Q: What does r²SCAN+D4 give for C12H8N2O4 (P-1, no. 2)?
A: The calculated lowest direct bandgap is 2.651 eV.

Task: estimate the DFT-HSE06 result for C6H28N6S6Ge2 (P-1, no. 2).
Answer: calculated lowest direct bandgap 3.831 eV

Q: What does r²SCANh give for In2Ga3P2Sb3 (R3m, no. 160) (remark: doubtful: the run may have ended in a false, metastable or unconverged electronic or spin state)?
A: The calculated lowest direct bandgap is 0.278 eV.

Task: estimate the GW (G₀W₀@PBE) result for m-hafnium oxide (ε_biax = -1.5% in the (001) plane).
Answer: calculated lowest direct bandgap 5.762 eV
In experiments on unstrained HfO2 (monoclinic, P21/c), the smallest direct gap is 5.61 eV (powder, 300 K, diffuse reflectance).

Q: What does DFT (LDA) give for Mg2YPO6 (R3)?
A: The calculated lowest direct bandgap is 5.012 eV.

Task: estimate the r²SCANh result for Cs3Na6SbAs2O12 (I222) (+4.5% shear strain between [010] and [001]).
Answer: calculated lowest direct bandgap 4.365 eV

Task: estimate the DFT (LDA) result for Cd2HgZnS4 (Pm, no. 6) (ε_biax = +3% in the (001) plane).
Answer: calculated lowest direct bandgap 0.382 eV

Q: What does HSE06+D3(BJ) give for C10H4Br4N2 (Cc) (at 4 GPa)?
A: The calculated lowest direct bandgap is 3.970 eV.

Task: estimate the r²SCAN+D3(BJ) result for SnSHCl (R3m, no. 160) (remark: doubtful: the gap is so narrow that the bands may be crossed or inverted).
Answer: calculated lowest direct bandgap 0.826 eV

Task: estimate the HSE06+D3 result for C6H12N3OP (R3m) (at 4 GPa).
Answer: calculated lowest direct bandgap 5.648 eV and directionally averaged hole effective mass (harmonic mean) 1.779 m0

Q: What does DFT-HSE06 give for YLu2NbO7 (Cmcm, no. 63) (lattice fixed to that of LaLu2NbO7)?
A: The calculated lowest direct bandgap is 4.364 eV.

Q: What does HSE06+D3(BJ) give for C5H6N2S4 (P-1, no. 2) (under 6 GPa pressure)?
A: The calculated lowest direct bandgap is 1.160 eV.

Q: What does DFT-HSE06 give for AgSnCl3 (P1, no. 1)?
A: The calculated lowest direct bandgap is 4.209 eV.

Q: What does revPBE0 give for SrPb5Te6 (C2/m) (+3% biaxial strain in the (001) plane, other dimensions held)?
A: The calculated lowest direct bandgap is 2.277 eV.

Task: estimate the TASK result for C6H18Cl4P2Si (P21/c, no. 14).
Answer: calculated lowest direct bandgap 5.808 eV

Q: What does HSE12 give for SrBF5 (Pmn21, no. 31)?
A: The calculated lowest direct bandgap is 10.71 eV and the median ħω of optical transitions is 20.63 eV.

Task: estimate the B3LYP result for C6H2B2Cl2O4 (P-1, no. 2) (under 2 GPa pressure).
Answer: calculated lowest direct bandgap 4.926 eV

Task: estimate the B1WC result for Li2Ba2BiSb (Imma) (+2% biaxial strain in the (001) plane).
Answer: calculated lowest direct bandgap 1.026 eV

Q: What does DFT-HSE06 give for CuHg2InS4 (Cm, no. 8) (-3.6% biaxial strain parallel to (100), zero out-of-plane strain)?
A: The calculated lowest direct bandgap is 0.784 eV.

Q: What does DFT-HSE06 give for ordered Hg0.75Cd0.25S (P-43m, no. 215) (lattice fixed to that of Pb3CdS4)?
A: The calculated lowest direct bandgap is 0.303 eV.

Q: What does HSE12s give for C17H10N5O8S4 (P-1)?
A: The calculated lowest direct bandgap is 0.948 eV.

Q: What does r²SCAN0 give for Rb2NbVS4 (P-6m2, no. 187)?
A: The calculated lowest direct bandgap is 1.272 eV.

Q: What does CAM-B3LYP give for RhSb2 (P21/c) (-2.4% uniaxial strain along [100]) (remark: doubtful)?
A: The calculated lowest direct bandgap is 2.498 eV.

Task: estimate the revM06 result for C7H7NO2Se4 (P21/c).
Answer: calculated lowest direct bandgap 3.994 eV